N12 gives the strontium cobalt nitride Sr3CoN3 in Cmcm, #63 an atomic volume of 17.3 Å3/atom.

MACE-MPA-0 (machine-learned potential) predicts that Pt3Tl7 intermetallic in Im-3m, #229 has a polycrystalline P-wave velocity of 2.294 km s⁻¹, a polycrystalline shear wave velocity of 1.073 km s⁻¹ and a Debye temperature (elastic) of 123.2 K.

HISS gives FeCo3 in P63/mmc a magnetic moment per atom of 2.32 μ_B/atom.

r2SCANh gives C2H6Cl5SeTa in Cmc21 (-1% biaxial strain in the (001) plane) a calculated lowest direct bandgap of 3.224 eV.

DFT-PBEsol predicts that Cr4RuIr4 in Imm2 (remark: doubtful: the average over energy may be far from the value at the Fermi level itself, and can even change the other way) has a DOS within ~0.2 eV of E_F of 1.155 states/eV per atom.

DFT-r2SCAN predicts that Ti12FeCo3 intermetallic in C2/m, #12 ((001) in-plane biaxial strain of -3%) has a DOS within ~0.4 eV of E_F of 1.087 states/eV per atom, an energy relative to the unstrained structure of 22.58 meV atom⁻¹ and an average of the two in-plane principal stresses (tension taken as positive) of -7.691 GPa.

PET-OMat-S (machine-learned potential) predicts that the calcium ruthenium lead oxide CaRuPb2O6 in R-3, #148 (under uniaxial strain of +3% in the [1-100] direction) has an energy relative to the unstrained structure of 3.329 meV atom⁻¹ and an axial stress under uniaxial loading (tensile positive) of 2.449 GPa.

AM05 gives the cesium silver gold oxide Cs6AgAuO2 in P-6m2, #187 an E_form of -0.79 eV atom⁻¹.

DFT-PBEsol predicts that Cs3K3Bi2 intermetallic in P3m1, #156 has an E_form of -0.39 eV atom⁻¹.

r2SCAN+D3(BJ) predicts that Ga3B3As4Sb2 in P3m1, #156 (constrained to the Al3B3As4Sb2 lattice) has a calculated E_g of 0.00 eV.

SevenNet-0 (machine-learned potential) predicts that BaHSI in P63mc, #186 has a c44 of 1.94 GPa, an isotropic Poisson ratio (VRH) of 0.401, a polycrystalline P-wave velocity of 2.261 km s⁻¹, a polycrystalline shear wave velocity of 0.921 km s⁻¹ and a Debye temperature (elastic) of 95.11 K.

SevenNet-0 (machine-learned potential) predicts that LiHF2 in R-3m, #166 has a B_0 of 40 GPa.

BEEF-vdW predicts that Ni4Te3SO4 in I4mm (spins alternating (110) planes) has a magnetic moment per atom of 0.02 μ_B/atom.

r2SCANh gives Mg2CdHgSeTe3 in Pm, #6 a calculated lowest direct bandgap of 1.924 eV.

mBEEF gives the potassium iron oxide KFeO3 in Pm-3m, #221 (all spins aligned parallel) an atomic volume of 11.3 Å3/atom.

r2SCAN+rVV10 predicts that MnTe2 in Cmce (+0.8% biaxial strain in the (001) plane) has an atomic volume of 27.2 Å3/atom. Experiment gives unstrained MnTe2 (Pa-3) a volume of 27.89 Å³/atom (diffraction).

DFT (LDA) gives Y2ZnIn intermetallic in Fm-3m, #225 a calculated E_g of 0.00 eV.

WC predicts that TaAg intermetallic in P4/nmm, #129 (constrained to the TaPd lattice) has a DOS within ~0.2 eV of E_F of 0.859 states/eV per atom and an average Fermi velocity of 3.892 10⁵ m/s.

DFT-r2SCAN gives Ir3Co4 intermetallic in R3m, #160 (+2% [1-100] uniaxial strain, lateral dimensions fixed) a calculated E_g of 0.00 eV.

DFT-r2SCAN predicts that Sc4H11F in Cm, #8 has an E_form of -0.86 eV atom⁻¹.

DFT-PBEsol gives InAlPAs in I41md an E_form of -0.13 eV atom⁻¹.

PET-MAD-S 1.6+D3(BJ) (machine-learned potential) gives Bi2S2ICl in P3m1 a B_0 of 24 GPa.

DFT-PBEsol predicts that NiAgB2Cl8 in P-3m1, #164 has a magnetic moment per atom of 0.08 μ_B/atom.

SCAN predicts that Au2CuIn intermetallic in P4/mmm, #123 (constrained to the Ni2CuIn lattice) (remark: doubtful) has an average Fermi velocity of 13.11 10⁵ m/s.

MACE-MPA-0 (machine-learned potential) gives PdAuIn2 in P-3m1 an atomic volume of 22.1 Å3/atom.

r2SCAN+rVV10 predicts that the nickel aluminum chloride NiAlCl6 in C2/m, #12 ((100) in-plane biaxial strain of +1.5%) has a maximum local spin moment of 0.860 Bohr magnetons, an energy relative to the unstrained structure of 2.419 meV atom⁻¹ and an average of the two in-plane principal stresses (tension taken as positive) of 1.441 GPa.

DFT-r2SCAN gives Fe6C3N2 in R-3m, #166 (remark: doubtful: a missing or small moment may come from starting with too little spin, or none) an atomic volume of 9.0 Å3/atom.

SCAN+rVV10 gives W2VS5Te in P3m1, #156 (constrained to the W2ZrS5Te lattice) a DOS within ~0.2 eV of E_F of 0.094 states/eV per atom, a spin polarization near the Fermi level of 57.21 % and a maximum local spin moment of 1.181 Bohr magnetons.

DFT-HSE06 gives the magnesium mercury selenide MgHgSe2 in P-4m2, #115 a calculated E_g of 1.33 eV.

HSE06+D3 predicts that Sn3SiS4Se4 in P2/m, #10 (biaxially strained by +1.5% in the (100) plane, cell otherwise fixed) has a calculated E_g of 1.54 eV.

DFT-PBEsol gives Na2HgMnCl6 in R3 a maximum local spin moment of 4.357 Bohr magnetons, a magneto-crystalline anisotropy energy per atom (positive values indicate an easy axis) of -0.004 meV atom⁻¹, a MAE density (easy axis if positive) of -0.030 MJ/m³ and an orbital moment of the most magnetic element of 0.002 Bohr magnetons.

PBEsol+D3(BJ) gives the rubidium chloride RbCl3 in R-3m, #166 an E_form of -1.16 eV atom⁻¹.